crystal & space group & system & theory & remark & result & experimental value \\
\hline
ordered Sn0.25Ge0.75Se & Pm, no. 6 & - & rSCAN & - & directional harmonic mean hole mass ⟨1/mh*⟩⁻¹ 0.350 mₑ & - \\
Ga2Se2Te & R3m, no. 160 & - & LDA & doubtful: it includes the strain energy of another functional's geometry & heat of formation -0.36 eV/atom & - \\
BaCaMn2O6 & P4/mmm, no. 123 & - & SCAN & not the ground state & magnetic moment 0.60 μB per atom & - \\
MoTe2 & - & two-dimensional crystal, εyy = +1.5%, other strain components zero, y in-plane and ⊥ shortest lattice vector & PBE & - & work function 4.54 eV & - \\
Pb2CGe & P-4m2, no. 115 & - & r²SCAN & - & cell volume per atom 25.0 A^3/atom & - \\
Nb2O5 & Pmm2 & +1.6% biaxial strain in the (010) plane, other dimensions held & PBEsol & - & calculated band gap 1.36 eV & unstrained Nb2O5 (phase not stated): band gap 3.4 eV (approximate) \\
PdNi & R-3m, no. 166 & -0.5% uniaxial deformation along [11-20] & WC & - & magnetic moment 0.51 μB per atom & - \\
Pt6GeSi2 & P31m, no. 157 & at p = 8 GPa & PBE & - & N(E) within ~0.2 eV of EF 0.176 states/eV per atom & - \\
WMoO6 & P4cc & -2.25% biaxial strain in the (001) plane & PBEsol & - & calculated lowest direct band-gap energy E_dir 0.952 eV & - \\
EuSi6 & Cmcm & - & LDA & - & N(E) within ~0.4 eV of EF 0.556 states/eV per atom; spin polarisation near the Fermi level 47.81 %; maximum atom-resolved spin moment 6.551 μB & - \\
PtNiSi2 & Pmc21 & +1% biaxial strain in the (010) plane & PET-OMat-S (machine-learned potential) & - & ΔE vs. the undeformed cell 2.254 meV/atom; mean in-plane stress σ∥ (positive = tensile) 2.519 GPa & - \\
cinnabar-type HgTe & - & - & PBE & without LO-TO splitting & maximum zone-center phonon frequency (no LO-TO splitting) 167 1/cm & HgTe (zinc blende, F-43m): highest zone-centre phonon 116 cm⁻¹ (film, 1.5 K, resonant Raman scattering) \\
CsCl-type CsBr & Pm-3m & - & GW (G0W0 from PBE) & - & calculated band gap 6.40 eV & band gap 7.3 eV \\
vacancy-ordered double perovskite Cs2SnCl6 & Fm-3m, no. 225 & biaxially strained by +0.75% in the (001) plane & HSE06@PBE & - & calculated band gap 4.03 eV & unstrained Cs2SnCl6 (Fm-3m): optical gap 4.66 eV (diffuse reflectance) \\
BaInAs & P6_3/mmc, no. 194 & - & PET-OMAD-S (machine-learned potential) & - & elastic constant C11 47.59 GPa; elastic constant C12 53.30 GPa; elastic constant C13 21.16 GPa; elastic constant C33 56.36 GPa; elastic constant C44 19.07 GPa & - \\
LaScP & I4/mmm, no. 139 & - & PBE & doubtful: the average over energy may be far from the value at the Fermi level itself, and can even change the other way & N(E) within ~0.2 eV of EF 1.335 states/eV per atom & - \\
ordered Mg0.5Zn0.5O & Pmn2_1, no. 31 & - & r2SCAN+rVV10 & - & calculated band gap 2.18 eV & Mg0.5Zn0.5O (alloy, P63mc): band gap 4.5 eV (film) \\
MgGeO3 ilmenite & - & - & r²SCAN & - & elastic constant C33 313.9 GPa; elastic constant C44 91.71 GPa; νH 0.259; polycrystalline longitudinal sound velocity 8.180 km s⁻¹; aggregate shear-wave velocity VS 4.662 km s⁻¹; Debye temperature from elastic wave velocities 723.5 K & longitudinal speed of sound 7.97 km/s (ilmenite structure, polycrystal), transverse speed of sound 4.21 km/s (ilmenite structure, polycrystal) \\
Sn2Pt2S7Se & P3m1 & -2.25% biaxial strain in the (0001) plane & PBE+D3(BJ) & - & electron effective mass 0.41 mₑ & - \\
SnHfSi2O8 & Pm & - & vdW-DF-cx & - & electron effective mass 0.46 mₑ & - \\
HfZr2CN2 & P-3m1, no. 164 & - & r²SCAN & - & heat of formation -1.74 eV/atom & - \\
stannite-type Cu2ZnSnSe4 & - & -1.6% uniaxial deformation along [100] & r²SCAN & - & cell volume per atom 23.0 A^3/atom & unstrained Cu2ZnSnSe4 (I-42m): volume 22.93 Å³/atom (diffraction) \\
NbMoSe2Te2 & P-6m2, no. 187 & - & PBE+D3(BJ) & - & heat of formation -0.49 eV/atom & - \\
Ca2Mg4AsBi3 & Cm, no. 8 & - & PBE & - & heat of formation -0.63 eV/atom & - \\
NbReS2Se2 & P3m1 & - & LDA & - & N(E) within ~0.2 eV of EF 0.807 states/eV per atom & - \\
alpha-W2C & P-3m1, no. 164 & - & WC & - & N(E) within ~0.2 eV of EF 0.467 states/eV per atom; average band velocity magnitude at EF 6.898 10⁵ m/s & - \\
Sb2AsPO10 & C2, no. 5 & -1.5% uniaxial deformation along [001] & PET-OMAD-S (machine-learned potential) & - & cell volume per atom 13.0 A^3/atom & - \\
Co3CdN & Pm-3m, no. 221 & nonmagnetic calculation & r²SCAN & doubtful: it includes the strain energy of another functional's geometry & E − E(FM start) 237.8 meV per Co atom & - \\
cubic Cs3AlF6 & - & - & PBEsol & without LO-TO splitting & maximum zone-center phonon frequency (no LO-TO splitting) 548 1/cm & - \\
ZnHF & F-43m, no. 216 & - & r²SCAN & - & calculated band gap 2.66 eV & - \\
InAl4P3As2 & R3m, no. 160 & biaxially strained by +1.6% in the (0001) plane & PBE & - & cell volume per atom 23.5 A^3/atom & - \\
ZrFe6Ge6 & P6/mmm, no. 191 & nonmagnetic calculation & PBEsol & doubtful: it includes the strain energy of another functional's geometry & E − EFM (reference started ferromagnetic) 116.1 meV per Fe atom & - \\